{"formula": "LaCuO3", "sg": "Pnma, No. 62", "xc": "r2SCAN", "d ln M/d ln V": 0.78, "bulk modulus B [GPa]": 165}
{"formula": "Mn2Fe2Co2GaAl", "sg": "P-4m2, No. 115", "xc": "r2SCAN", "d ln M/d ln V": 1.48, "bulk modulus B [GPa]": 130}
{"formula": "Ag3Pd3GaO8", "sg": "C2/m, No. 12", "xc": "r2SCAN", "d ln M/d ln V": 0.45, "bulk modulus B [GPa]": 118}
{"formula": "Ba8Ca", "sg": "I4/mmm, No. 139", "xc": "r2SCAN", "d ln M/d ln V": -0.18, "bulk modulus B [GPa]": 8.7}
{"formula": "Ba3Sr2Cu", "sg": "C2/m, No. 12", "xc": "r2SCAN", "d ln M/d ln V": 1.81, "bulk modulus B [GPa]": 10.9}
{"formula": "Fe2Rh4Ir3", "sg": "C2/m", "xc": "r2SCAN", "d ln M/d ln V": 0.71, "bulk modulus B [GPa]": 276}
{"formula": "Hf3Co2Ni", "sg": "Cmmm, No. 65", "xc": "r2SCAN", "d ln M/d ln V": 1.55, "bulk modulus B [GPa]": 152}
{"formula": "Mn2Co", "sg": "I4/mmm, No. 139", "xc": "r2SCAN", "d ln M/d ln V": 0.66, "bulk modulus B [GPa]": 121}
{"formula": "Mn", "sg": "Cmcm, No. 63", "xc": "r2SCAN", "d ln M/d ln V": 0.65, "bulk modulus B [GPa]": 70.7, "measured": "Mn (I-43m): bulk modulus = 131 GPa (powder, X-ray diffraction in a diamond anvil cell to 42 GPa)"}
{"formula": "HfMnRhPt", "sg": "I-4m2", "xc": "r2SCAN", "d ln M/d ln V": 0.25, "bulk modulus B [GPa]": 186}
{"formula": "Ti2TaMo2", "sg": "R-3m, No. 166", "xc": "r2SCAN", "d ln M/d ln V": 6.91, "bulk modulus B [GPa]": 184}
{"formula": "RbGd(SO4)2·H2O", "sg": "P21/c, No. 14", "xc": "r2SCAN", "d ln M/d ln V": 0.00, "bulk modulus B [GPa]": 37.0}
{"formula": "Co3Pd", "sg": "I4/mmm, No. 139", "xc": "r2SCAN", "d ln M/d ln V": 0.37, "bulk modulus B [GPa]": 195}
{"formula": "Y2MgFeC", "sg": "P4/mmm", "xc": "r2SCAN", "d ln M/d ln V": 1.32, "bulk modulus B [GPa]": 80.5}
{"formula": "SrNiRuP2", "sg": "I-4m2, No. 119", "xc": "r2SCAN", "d ln M/d ln V": 3.86, "bulk modulus B [GPa]": 86.7}
{"formula": "NbVFe", "sg": "Imma, No. 74", "xc": "r2SCAN", "d ln M/d ln V": 3.57, "bulk modulus B [GPa]": 173}